{"compound": "Hf-Ru-Li compound Hf4Ru5Li", "space_group": "P4/mmm", "system": "in the unit cell of Hf4Ru5Zn", "method": "r²SCAN", "calculated band gap [eV]": 0.0}
{"compound": "GeSiC3", "space_group": "R3m", "method": "LDA", "density of states N(E) averaged over approximately EF ± 0.2 eV [states/eV per atom]": 0.127}
{"compound": "Ti-Ni-Al compound Ti4NiAl5", "space_group": "P4/mmm", "method": "r²SCAN", "average volume per atom [A^3/atom]": 15}
{"compound": "barium zinc silicide BaZnSi", "space_group": "P6_3/mmc", "method": "MVS", "density of states N(E) averaged over approximately EF ± 0.2 eV [states/eV per atom]": 0.189}
{"compound": "zinc-blende MnN", "space_group": "F-43m", "method": "HSE06", "remark": "doubtful", "calculated min. direct gap [eV]": 0.492}
{"compound": "ordered Sc0.25Al0.75N", "space_group": "R3m", "system": "-2.25% equibiaxial strain in (11-20), other strain components zero", "method": "AK13", "remark": "doubtful", "mh* (harmonic average over directions) [m0]": 3.477}
{"compound": "MgCuZn2O4", "space_group": "I-42m", "system": "at 2 GPa", "method": "r²SCAN", "cell parameter a [angstrom]": 4.460, "c [angstrom]": 9.340, "ρ_calc [g/cm^3]": 5.053, "avg. NN distance rNN [angstrom]": 1.959, "shortest center-to-vertex distance in the Cu coordination polyhedron [angstrom]": 1.971, "maximum distance from Cu to its first-shell neighbors [angstrom]": 1.971}
{"compound": "Ti-Mn-Pt-In compound TiMnPtIn", "space_group": "F-43m", "system": "in the unit cell of TiMnPtAl", "method": "r²SCAN", "remark": "doubtful", "avg. NN distance rNN [angstrom]": 2.605, "mean In-site bond distance (CN = 8) [angstrom]": 2.605}
{"compound": "C2H12In2N2", "space_group": "P2_1/c", "method": "r2SCAN+D3(BJ)", "remark": "doubtful", "mh* (harmonic average over directions) [m0]": 2.096}
{"compound": "ordered MgBe2Se1.5Te1.5", "space_group": "P3m1", "method": "r²SCAN", "average volume per atom [A^3/atom]": 23}
{"compound": "Al2Ga2N3As", "space_group": "P3m1", "method": "GGA-PBEsol", "ΔEf [eV per atom]": -0.6}
{"compound": "Sc5Co4In", "space_group": "P4/mmm", "method": "mBEEF", "largest single-site spin moment (m_max) [μB]": 1.159}
{"compound": "hafnium titanium vanadium telluride HfTiVTe6", "space_group": "P3m1", "system": "(0001) biaxial strain, ε = -0.8%", "method": "TM", "net spin moment [Bohr magnetons per atom]": 0.1}
{"compound": "C4H6", "space_group": "C2/m", "system": "(001) biaxial strain, ε = -0.75%", "method": "r²SCAN", "me* [m0]": 0.66}
{"compound": "strontium palladium lithium arsenide Sr2PdLiAs2", "space_group": "Pmma", "method": "r²SCAN", "remark": "doubtful: it includes the strain energy of another functional's geometry", "configurational energy (Amm2 ordering taken as zero) [meV atom⁻¹]": 27.13}
{"compound": "strontium copper nitride Sr8CuN4", "space_group": "R-3m", "method": "PET-OMAD-S (machine-learned potential)", "average volume per atom [A^3/atom]": 27}
{"compound": "Co-Cu-Al compound CoCu3Al6", "space_group": "P3m1", "system": "-1% strain applied along the [1-100] axis", "method": "SG4", "density of states N(E) averaged over approximately EF ± 0.2 eV [states/eV per atom]": 0.194}
{"compound": "NiAs-type magnesium sulfide", "experiment": "MgS (niningerite, Fm-3m): formation enthalpy = -348 kJ/mol (298.15 K)", "method": "GGA-PBEsol", "ΔEf [eV per atom]": -1.5}
{"compound": "cubic magnesium germanide", "experiment": "band gap = 0.57 eV (0 K, indirect)", "method": "HSE06", "calculated band gap [eV]": 0.5}
{"compound": "Cs3Rb2CuBiSb", "space_group": "R3m", "system": "under 4 GPa pressure", "method": "r²SCAN", "average volume per atom [A^3/atom]": 36}
{"compound": "LuNiSi2", "space_group": "Cmcm", "method": "r²SCAN", "ΔEf [eV per atom]": -0.6}
{"compound": "Zr8C4O", "space_group": "P-4m2", "method": "SevenNet-0 (machine-learned potential)", "ΔEf [eV per atom]": -0.9}
{"compound": "In7GaSe4S4", "space_group": "P3m1", "method": "SCAN+rVV10", "mh* (harmonic average over directions) [m0]": 0.367}
{"compound": "Cu-In compound Cu5In4", "space_group": "I4/mmm", "method": "PET-MAD-S 1.6 (machine-learned potential)", "remark": "without LO-TO splitting", "highest optical phonon frequency at Γ [1/cm]": 198}
{"compound": "TiTa2Mo", "space_group": "Pm-3m", "method": "PET-MAD-S 1.6 (machine-learned potential)", "G_Hill [GPa]": 52.19, "Hill-averaged Young's modulus [GPa]": 139.6, "highest zone-center phonon frequency of the computed cell [1/cm]": 234.9, "configurational energy (Fm-3m ordering taken as zero) [meV atom⁻¹]": -2.347, "νH": 0.337, "longitudinal wave speed cL in a polycrystal [km/s]": 4.182}
{"compound": "Ni5CdP", "space_group": "P4/mmm", "system": "on the lattice of Ni5InP", "method": "OFR2", "calculated band gap [eV]": 0.0}
{"compound": "BaHfNb2O8", "space_group": "P-3m1", "method": "CHGNet 0.3.0 (machine-learned potential)", "remark": "without LO-TO splitting", "highest optical phonon frequency at Γ [1/cm]": 897}
{"compound": "scandium vanadium chromium oxide ScVCr2O6", "space_group": "R3", "method": "LDA", "remark": "not the ground state", "largest single-site spin moment (m_max) [μB]": 2.784}
{"compound": "ordered Sn0.5Ge0.5SSe", "space_group": "Cm", "method": "HSE06+D3", "shortest center-to-vertex distance in the Ge coordination polyhedron [angstrom]": 2.432, "maximum distance from Ge to its first-shell neighbors [angstrom]": 2.546}
{"compound": "yttrium cobalt carbide YCoC", "space_group": "P4_2/mmc", "method": "GGA-PBEsol", "ΔEf [eV per atom]": -0.4}
{"compound": "C4H6S", "space_group": "C2/c", "method": "HSE06+D3(BJ)", "ΔEf [eV per atom]": 0.0}
{"compound": "bismuth scandate (BiScO3)", "space_group": "R3c", "experiment": "BiScO3 (C2): volume = 13.73 Å³/atom (diffraction)", "method": "MACE-MPA-0 (machine-learned potential)", "average volume per atom [A^3/atom]": 14}